DFT results

Rb2InH5 (P4/mmm) by HSE06 → calculated band gap 2.32 eV
SrOsFeO6 (#162) by PBEsol (remark: not the ground state) → formation energy -1.57 eV/atom
MgCdZnSnS4 (#82) by PET-OMat-S (machine-learned potential) → volume 25.5 Å³/atom
copper aluminate spinel, uniaxial [001] strain of +1% by PBEsol → density of states within about 0.4 eV of the Fermi level 0.481 states/eV per atom, spin polarisation near the Fermi level -69.98 %, largest spin moment on one atom 0.634 μB, energy relative to the unstrained cell 0.195 meV/atom, uniaxial stress, positive in tension 0.928 GPa
AsO2 (arsenic dioxide) (#53), at 4.5 gigapascals by r2SCAN-L → density of states within about 0.4 eV of the Fermi level 0.020 states/eV per atom
V5Ni (#194), fixed Ta5Ni cell by PBEsol → calculated band gap 0.00 eV
Sr2VPtO6 (#225) by PET-OMAD-S (machine-learned potential) → volume 11.8 Å³/atom
cuprite (cuprous oxide), shear strain of +6.75% between the [110] and [001] directions by PBEsol+D3 → hole mass (harmonic mean over directions) 0.812 m_e; vs measured: unstrained Cu2O (cuprite, Pn-3m): hole mass 0.7 m_e (single crystal, 1.2 K, magneto-absorption up to 32 T with exciton level fit)